Cu2CN2 [I4/mmm] by vdW-DF-cx (remark: without LO-TO splitting) -> highest optical phonon frequency at Γ 1946 cm-1
hexagonal ordered In₀.₅Ga₀.₅Se₀.₅Te₀.₅ [P6̄m2], +3.6% uniaxial strain parallel to [112̄0] by SevenNet-0+D3(BJ) (machine-learned potential) (remark: without LO-TO splitting) -> highest optical phonon frequency at Γ 238 cm-1
cubic NiCu₂ intermetallic [Fm3̄m] by LDA (remark: without LO-TO splitting) -> highest optical phonon frequency at Γ 282 cm-1
hexagonal-diamond Ge [P63/mmc], -1.6% biaxial strain in the (10-10) plane by LDA (remark: doubtful: the k-mesh, or the interpolation on it, may be too coarse; without LO-TO splitting) -> highest optical phonon frequency at Γ 302 cm-1 [observed: unstrained Ge (4-layer polytype, P63/mmc): highest zone-centre phonon = 299 cm⁻¹ (powder, Raman)]
rhombohedral ordered Ge₀.₂₅Si₀.₇₅ [R3m], pressurized to 4 GPa by PET-OMAD-S (machine-learned potential) (remark: without LO-TO splitting) -> highest optical phonon frequency at Γ 513 cm-1 [observed: Ge0.25Si0.75 (diamond-type random alloy, Fd-3m): highest zone-centre phonon = 502 cm⁻¹ (film, 300 K, Raman scattering)]
MgZnO2 [R-3m] by PET-OMat-S (machine-learned potential) (remark: without LO-TO splitting) -> highest optical phonon frequency at Γ 521 cm-1
tetragonal cesium gallium fluoride (CsGaF₄) [I4̄m2] by r²SCAN (remark: without LO-TO splitting) -> highest optical phonon frequency at Γ 624 cm-1
Cu2O [Pn-3m], +1.5% uniaxial strain along [001] by GGA-PBE (remark: without LO-TO splitting) -> highest optical phonon frequency at Γ 623 cm-1 [observed: unstrained Cu2O (Pn-3m): highest zone-centre phonon = 79 meV (Γ4- (Γ15-) mode)]
zinc blende tin carbide by GGA-PBEsol (remark: without LO-TO splitting) -> highest optical phonon frequency at Γ 552 cm-1
Ru4Ge3Pb [R3] by PET-MAD-S 1.6+D3(BJ) (machine-learned potential) (remark: without LO-TO splitting) -> highest optical phonon frequency at Γ 278 cm-1
La3NbO7 [Cmmm] by SevenNet-0 (machine-learned potential) (remark: without LO-TO splitting) -> highest optical phonon frequency at Γ 637 cm-1
hexagonal Ni₂HgSn intermetallic [P6̄m2] by PET-OMat-S (machine-learned potential) (remark: without LO-TO splitting) -> highest optical phonon frequency at Γ 250 cm-1
MoW3S6Se2 [Cm] by PET-OMAD-S+D3(BJ) (machine-learned potential) (remark: without LO-TO splitting) -> highest optical phonon frequency at Γ 440 cm-1
trigonal ordered CdSe₀.₅Te₀.₅ [P3m1] by GGA-PBE (remark: without LO-TO splitting) -> highest optical phonon frequency at Γ 164 cm-1
2H-copper indium oxide [P6₃/mmc], (0001)-plane biaxial strain: +2.4% by r2SCAN+D3(BJ) (remark: without LO-TO splitting) -> highest optical phonon frequency at Γ 727 cm-1 [observed: unstrained CuInO2 (3-layer polytype, R-3m): highest zone-centre phonon = 678 cm⁻¹ (powder, Raman)]
CaSbI [Fmmm] by LDA (remark: without LO-TO splitting) -> highest optical phonon frequency at Γ 214 cm-1
trigonal In₃P₂Sb [P3m1] by GGA-PBE (remark: without LO-TO splitting) -> highest optical phonon frequency at Γ 296 cm-1 [observed: In3P2Sb (alloy, F-43m): highest zone-centre phonon = 295 cm⁻¹ (film, room-temperature Raman scattering)]
molybdenum diselenide (MoSe₂), 2D sheet, +2.4% in-plane uniaxial strain perpendicular to the shortest lattice vector, other dimensions fixed by GGA-PBEsol (remark: without LO-TO splitting) -> highest optical phonon frequency at Γ 352 cm-1
monoclinic sodium beryllium oxide (Na₂Be₂O₃) [P2₁/c], shear strain of +3.38% between the [001] and [010] directions by GGA-PBEsol (remark: without LO-TO splitting) -> highest optical phonon frequency at Γ 824 cm-1
cubic zirconium nitride fluoride (ZrNF) [F4̄3m], uniaxially strained by +1% along [001], zero transverse strain by GGA-PBEsol (remark: without LO-TO splitting) -> highest optical phonon frequency at Γ 518 cm-1
SiTe2, sheet by MACE-MPA-0 (machine-learned potential) (remark: without LO-TO splitting) -> highest optical phonon frequency at Γ 248 cm-1
tetragonal magnesium aluminum lead oxide (MgAl₂PbO₆) [P4/mmm] by MACE-MPA-0 (machine-learned potential) (remark: without LO-TO splitting) -> highest optical phonon frequency at Γ 705 cm-1
In3Ga2AlN6 [Cm] by GFN1-xTB (tight binding) (remark: without LO-TO splitting) -> highest optical phonon frequency at Γ 480 cm-1
RhCo2Ni [P4/mmm] by PET-OMat-S (machine-learned potential) (remark: without LO-TO splitting) -> highest optical phonon frequency at Γ 238 cm-1
CoCuAl2 [P4/mmm], at 2 GPa by SevenNet-l3i5 (machine-learned potential) (remark: doubtful: it relaxed to a cell whose proportions differ from the given one's by over 8%; without LO-TO splitting) -> highest optical phonon frequency at Γ 329 cm-1
cubic CuMg intermetallic [Pm3̄m], shear strain of +0.75% between the [001] and [110] directions by GGA-PBEsol (remark: without LO-TO splitting) -> highest optical phonon frequency at Γ 248 cm-1
tetragonal cobalt(II) oxide (CoO) [P4₂/mmc] by GGA-PBEsol (remark: without LO-TO splitting) -> highest optical phonon frequency at Γ 621 cm-1 [observed: CoO (distorted rocksalt, antiferromagnetic, Fm-3m): highest zone-centre phonon = 363.1 cm⁻¹ (single crystal, 8 K, infrared reflectivity)]
tetragonal cerium cobalt oxide (Ce₂CoO₄) [I4/mmm] by MACE-MPA-0 (machine-learned potential) (remark: without LO-TO splitting) -> highest optical phonon frequency at Γ 629 cm-1
anatase TiO2 [I41/amd], -1% biaxial strain in the (100) plane by SevenNet-l3i5 (machine-learned potential) (remark: without LO-TO splitting) -> highest optical phonon frequency at Γ 580 cm-1 [observed: unstrained TiO2 (anatase, I41/amd): highest zone-centre phonon = 639 cm⁻¹ (powder, Raman)]
B11 TiCu, pressurized to 2 GPa by GGA-PBE (remark: without LO-TO splitting) -> highest optical phonon frequency at Γ 306 cm-1
trigonal ordered Cd₀.₅Mg₀.₅Te [P3m1], (0001)-plane biaxial strain: -1.6% by GGA-PBEsol (remark: without LO-TO splitting) -> highest optical phonon frequency at Γ 253 cm-1
antifluorite Li2S [Fm-3m] by GGA-PBEsol (remark: without LO-TO splitting) -> highest optical phonon frequency at Γ 388 cm-1 [observed: highest zone-centre phonon = 373 cm⁻¹ (powder, Raman spectroscopy)]